First-principles data

optPBE-vdW gives chalcopyrite CuInS₂ in I4̄2d, tetragonal a cell volume per atom of 22.2 Å³/atom. In experiments on CuInS2 (I-42d), the volume is 21.22 Å³/atom (diffraction).
PET-OMAD-S (machine-learned potential) gives Pb₂SnMgTe₄ in P1̄, triclinic a cell volume per atom of 30.9 Å³/atom.
HSE predicts that BaSnF₆ in R3̄m, rhombohedral has a cell volume per atom of 15.4 Å³/atom.
MACE-MPA-0 (machine-learned potential) predicts that KPrO₂ in R3̄m, rhombohedral has a cell volume per atom of 18.7 Å³/atom. Experiment gives KPrO2 (R-3m) a volume of 17.83 Å³/atom (diffraction).
PET-MAD-S 1.6 (machine-learned potential) predicts that Po in Pm3̄m, cubic has a cell volume per atom of 36.8 Å³/atom. In experiments on it, the volume is 37.43 Å³/atom (283 K, diffraction).
PET-OMat-S (machine-learned potential) gives ReTe₂ in Pa3̄, cubic a cell volume per atom of 23.5 Å³/atom.
DFT-LDA gives SnGe3S2Se2 in R3m a cell volume per atom of 21.2 Å³/atom.
MS-PBEl predicts that IrB₂ in Pmmn, orthorhombic has a cell volume per atom of 9.5 Å³/atom.